Simulation summary

We ran PBEsol on a film, in (111) orientation, of PtNi3 (about 8 Å thick, with Mn for the outermost Pt) and found that its work function is 4.70 eV.
When Ga substituting for Fe in a sheet of FeI2 (under +0.5% of biaxial strain in its plane, 25% Ga) is calculated with PBEsol (remark: not the ground state), the work function is 4.78 eV.
We ran PET-OMat-S (machine-learned potential) on triclinic LiBeBO3 (010) in P-1, triclinic (4.0 Å film) and found that its surface energy γ is 1.18 J m⁻².
We ran HSE06@PBE on a film, in (100) orientation, of Ga2O3 (about 12 Å thick, with In for the outermost Ga) and found that its IP is 7.88 eV.
When a nanosheet of monoclinic SnPt2S2Se4 in C2, monoclinic (1 layer) is calculated with LDA, the computed energy band gap is 1.61 eV.
When orthorhombic WMoS4 in Pmmn, orthorhombic is calculated with r2SCAN+D3(BJ), the computed energy band gap is 1.02 eV. In experiments on WMoS4 (alloy, P63/mmc), the band gap is 1.4 eV (photoluminescence at ambient conditions).
We ran PBE on an Al dopant on a Hf site in tetragonal ZrHfO4 in I-4m2, tetragonal (1 in 5) and found that its total spin magnetic moment of the cell is 1 μ_B and its maximum atom-resolved spin moment is 0.176 μ_B.
When trigonal Ni2AuInBi (11-20) in P3m1, trigonal (8.7 Å film) is calculated with PBEsol, the DOS within ~0.2 eV of EF is 0.544 states/eV per atom.
We ran PBEsol on NaLiZn3Te4 in P-43m and found that its enthalpy of formation is -0.48 eV per atom.
When a sheet of Ta3CrTe7Se is calculated with LDA, the enthalpy of formation is -0.28 eV per atom.
We ran MS2 on scheelite LaNbO4 and found that its computed largest spacing between adjacent energy levels near the Fermi level is 4.461 eV and its computed HOMO-LUMO gap is 4.461 eV. When LaNbO4 (monoclinic fergusonite, C2/c) is measured, the band gap is 4.35 eV (powder, UV-vis diffuse reflectance).
When an Au dopant on a Ni site in cubic NiMg in Pm-3m, cubic (1 in 16) is calculated with PBEsol, the substitution energy is -0.83 eV.
We ran PBEsol on tetragonal YBiV2O8 in I-4m2, tetragonal and found that its maximum zone-centre vibrational frequency of the computational cell is 878.1 cm-1 and its enthalpy of mixing ΔH_mix from the I41/amd end members BiVO4 and YVO4 is 5.322 meV/atom.
When WAl12 in Im-3 is calculated with PBE, the volume per atom is 16.8 Å³/atom.
When a C dopant on a P site (site 6 of 7) in monoclinic Zr2Co6Cu6P7 in Pm, monoclinic (14.3% C) is calculated with r2SCAN, the DOS within ~0.4 eV of EF is 0.443 states/eV per atom, the spin polarization near EF is -7.66 %, the total spin magnetic moment of the cell is 2.518 μ_B and the maximum atom-resolved spin moment is 1.188 μ_B.
When orthorhombic VW3Si8 (010) in Immm, orthorhombic (11.8 Å film) is calculated with PBE, the work function is 4.43 eV.
When delta′-NbN (11-20) in P63/mmc, hexagonal (7.5 Å film) is calculated with vdW-DF-cx, the DOS within ~0.2 eV of EF is 0.544 states/eV per atom.
We ran PW91 on monoclinic In2GaAlSb4 (010) in Cm, monoclinic (6.8 Å film) and found that its electron affinity χ is 4.37 eV.
We ran r2SCAN on rhombohedral Pb4SnSe5 (11-20) in R-3m, rhombohedral (4.4 Å film) and found that its computed minimum direct band gap is 1.678 eV.
We ran r2SCAN on monoclinic Pb3ZrHfSnO9 in Cm, monoclinic (remark: doubtful) and found that its harmonic average of the effective mass of holes over crystal directions is 0.946 mₑ.
We ran r2SCAN+rVV10 on Nb substituting for Hf (site 1 of 2) in Hf2ZrSSe5 in P3m1 (1 in 14) and found that its total spin magnetic moment of the cell is 1 μ_B and its maximum atom-resolved spin moment is 0.501 μ_B.
When trigonal Pb3S2Se (11-20) in P-3m1, trigonal (4.2 Å film) is calculated with PBEsol, the mean NN distance is 2.711 angstrom, the film thickness t from the outermost nuclear positions is 2.094 angstrom and the separation of the closest pair of atoms is 2.689 angstrom.
When a nanosheet of MoSeTe is calculated with HSE06@PBE, the computed largest spacing between adjacent energy levels near the Fermi level is 1.894 eV and the computed HOMO-LUMO gap is 1.894 eV.
When rock salt SnTe (001) in Fm-3m, cubic (18.9 Å film) is calculated with HSE03 (remark: doubtful: the step to a band edge, which was taken from another method's bands, may not hold here), the electron affinity χ is 3.68 eV. Measurements on SnTe (cubic, Fm-3m) find an electron affinity of 4.5 eV (298 K).
We ran PET-OMat-S (machine-learned potential) on orthorhombic HfZrTi6Si8 in Cmmm, orthorhombic (remark: doubtful: the cell and its end members may not have kept one structure) and found that its enthalpy of mixing ΔH_mix from the Pmmm end members HfTi3Si4 and ZrTi3Si4 is 0.275 meV/atom.
We ran PBE on a film, in (001) orientation, of ScAu2 (about 13 Å thick, with Li for the outermost Au) (remark: doubtful) and found that its DOS within ~0.2 eV of EF is 0.522 states/eV per atom.
When hexagonal close-packed Ag (10-10) (4.9 Å film) is calculated with PBEsol, the mean NN distance is 2.818 angstrom, the film thickness t from the outermost nuclear positions is 3.075 angstrom and the separation of the closest pair of atoms is 2.818 angstrom.
When tetragonal Cu2GeSe4 (101) in I-42m, tetragonal (14.3 Å film) is calculated with LDA (remark: doubtful: it includes the strain energy of another functional's geometry), the surface energy γ is 0.46 J m⁻².
We ran PET-MAD-S 1.6 (machine-learned potential) on Hf5Zr in P-6m2 (remark: without LO-TO splitting) and found that its highest phonon wavenumber at q = 0 (without LO–TO splitting) is 148 cm-1.
We ran PBE on neutral Ge on the Si site (next to 1 Ge and 3 Si) in trigonal SiGe in P3m1, trigonal (24-atom cell, Ge-rich) (remark: doubtful) and found that its defect formation energy is 0.05 eV.
We ran PBE on monoclinic Ti3PtSi4 in Pm, monoclinic and found that its enthalpy of formation is -0.59 eV per atom.
When a sheet of YCI in C2/m (2 layers) is calculated with r2SCAN+rVV10, the cleaving energy is 0.24 J m⁻².